cubic BAs (space group F-43m) by B3LYP -> elastic constant C33 280 GPa, elastic constant C44 152 GPa, elastic constant C66 152 GPa; vs lab value: C44 149 GPa (zinc blende, single crystal, 300 K, picosecond ultrasonics with literature bulk modulus)
monoclinic AuSe (space group C2/m) by vdW-DF-cx -> lattice constant a 7.815 Å, lattice constant b 3.741 Å, lattice constant c 6.432 Å, cell angle β 108.89 degrees; vs lab value: a = 8.355, b = 3.663, c = 6.262 Å (X-ray diffraction, on the paper's own axes)
Ag2WO4 (space group Pnn2) by r²SCAN+D4 (remark: without LO-TO splitting) -> highest zone-center phonon frequency 892 cm-1; vs lab value: Ag2WO4 (Fd-3m): highest zone-centre phonon 912 cm⁻¹ (powder, micro-Raman)
tetragonal BaNd2CuO5 (space group P4/mbm) by RPBE -> volume 15.4 Å³/atom; vs lab value: volume 14.52 Å³/atom (diffraction)
orthorhombic CsYCdSe3 (space group Cmcm) by rev-vdW-DF2 -> lattice constant a 4.251 Å, lattice constant b 15.843 Å, lattice constant c 11.072 Å; vs lab value: a = 4.239, b = 15.819, c = 11.064 Å (153 K, diffraction, on the paper's own axes)
helvine (Be3Mn4Si3O12S) by r²SCAN+D3 (remark: D3 may have made this false) -> formation energy -2.63 eV/atom
AgTe (space group Pnma), on the r2SCAN structure by HSE06 with spin-orbit coupling -> calculated band gap 0.73 eV; vs lab value: band gap 0.73 eV (orthorhombic)
orthorhombic KNb3O8 (space group Cmcm) by B3LYP -> calculated least direct gap 4.63 eV
monoclinic HfB2O5 (space group P2_1/c) by RPBE -> elastic constant C33 401 GPa, elastic constant C44 138 GPa, elastic constant C66 108 GPa
tetragonal Mo2N by r²SCAN0 -> bulk modulus 354 GPa; vs lab value: Mo2N (phase not stated): bulk modulus 301 GPa
inverse Heusler Fe2CoSi (space group F-43m) by HSEsol -> spin moment of Fe 3.00 μB, spin moment of Co 1.49 μB
CuB2O4 (space group I-42d), on the r2SCAN+D3 structure by hybrid DFT (HSE06) (remark: on the structure from r²SCAN+D3) -> electronic permittivity 3.15
tetragonal Zn3As2 (space group P4_2/nmc) by BLYP -> volume 23.1 Å³/atom; vs lab value: volume 20.33 Å³/atom (diffraction)
FeB-type YPt by MS2 -> volume 21.8 Å³/atom
triclinic Hg7InS6Cl5 (space group P-1) by hybrid DFT (HSE06) -> calculated band gap 2.57 eV; vs lab value: Hg7InS6Cl5 (triclinic): band gap 2.54 eV
GdFeO3 (space group Pnma) by LAK -> lattice constant a 5.669 Å, lattice constant b 7.731 Å, lattice constant c 5.390 Å; vs lab value: a = 5.346, b = 5.6, c = 7.662 Å (orthorhombic perovskite, 293 K, Pbnm setting, powder XRD, on the paper's own axes)
orthorhombic BiTaO4 (space group Pnna), on the r2SCAN structure by CAM-B3LYP -> calculated least direct gap 7.53 eV; vs lab value: BiTaO4 (P-1): band gap 2.77 eV (powder, UV-visible diffuse reflectance)
γ-AgI by HSE06+D3 -> static dielectric constant 5.9; vs lab value: static permittivity 10 (sphalerite)
KYbSiS4 (space group P21) by rev-vdW-DF2 -> lattice constant a 6.407 Å, lattice constant b 6.481 Å, lattice constant c 8.511 Å, cell angle β 108.09 degrees; vs lab value: a = 6.316, b = 6.557, c = 8.571 Å (single crystal, 298 K, single-crystal X-ray diffraction, on the paper's own axes)
CaFeSi2O6 hedenbergite by vdW-DF2 -> lattice constant a 10.089 Å, lattice constant b 9.128 Å, lattice constant c 5.326 Å, cell angle β 104.04 degrees; vs lab value: a = 9.851, b = 9.021, c = 5.252 Å (powder XRD, on the paper's own axes)
hexagonal Sc5Si3 (space group P6_3/mcm) by MACE-MPA-0 (a learned potential that was trained on PBE), at its own relaxed structure and not DFT's -> volume 19.8 Å³/atom
jalpaite (Ag3CuS2) by r²SCAN+rVV10 -> lattice constant a 8.148 Å, lattice constant c 12.733 Å; vs lab value: a = 8.633, c = 11.743 Å (jalpaite)
tetragonal Nd10OSe14 (space group I4_1/acd) by DFT (r2SCAN) -> volume 25.7 Å³/atom; vs lab value: volume 25.10 Å³/atom (293 K, diffraction)
orthorhombic BiCu3S3 (space group P2_12_12_1) by revPBE+D3 (remark: it relaxed far from the starting structure; without LO-TO splitting) -> highest zone-center phonon frequency 379 cm-1; vs lab value: BiCu3S3 (P212121): highest zone-centre phonon 331 cm⁻¹ (film, Raman)